According to DFT-r2SCAN, As8 Nb1 Ta1 W2 [Cm] (-1% (100) biaxial strain) has a density of states within about 0.4 eV of the Fermi level of 0.308 states/eV per atom, an energy relative to the unstrained cell of 3.141 meV/atom and a mean in-plane stress, positive in tension of -2.950 GPa.
According to DFT-PBEsol, ilmenite-type LiAsO₃ (-1.6% (0001) biaxial strain) has a volume of 9.4 Å³/atom. When unstrained LiAsO3 (R-3) is measured, the volume is 9.48 Å³/atom (diffraction).
At the DFT-r2SCAN level, Ag1 Al1 Co1 Ru1 [F4̄3m] shows a magnetic moment of 0.49 μB/atom.
At the PET-OMat-S (machine-learned potential) level, GaAlPSb [Pm] shows a bulk modulus of 59 GPa.
At the DFT-PBE level, CuPt-ordered InGaSb₂ [R3m] (pressure: 3 GPa) shows a volume of 31.0 Å³/atom.
According to DFT-r2SCAN, Ge1 Si1 [R3m] (-0.5% (0001) biaxial strain) has a calculated smallest direct gap of 0.676 eV.
According to DFT (LDA), C4 Nb1 Ti3 [P4̄3m] (+2% uniaxial deformation along [110]) has a density of states within about 0.2 eV of the Fermi level of 0.411 states/eV per atom, an energy relative to the unstrained cell of 1.976 meV/atom and a uniaxial stress, positive in tension of 2.458 GPa.
At the DFT-PBEsol level, As2 W1 [C2/m] (+3% uniaxial deformation along [100]) shows a calculated band gap of 0.00 eV.
At the CHGNet 0.3.0 (machine-learned potential) level, Cd1 Co4 Mg1 O8 [F4̄3m] ((110) biaxial strain, ε∥ = +1.5%, ε⊥ = 0) shows an energy relative to the unstrained cell of 0.541 meV/atom and a mean in-plane stress, positive in tension of -1.380 GPa.
According to DFT-PBE, Nb1 Se4 W1 [P6̄m2] has a calculated band gap of 0.00 eV.
According to DFT (LDA), Cd1 Mg1 S2 [P3m1] ([112̄0] axis strained by -3%, remaining dimensions unchanged) has a calculated smallest direct gap of 1.738 eV.
According to DFT-r2SCAN, Hf1 O6 Sr2 Zr1 [Pmm2] has a calculated band gap of 4.12 eV.